L12 YPt₃ (space group Pm3̄m, cubic), +1% (001) biaxial strain / DFT-PBE / V/N 17.6 Å³ per atom; vs experiment: unstrained YPt3 (Pm-3m): volume = 16.84 Å³/atom (diffraction)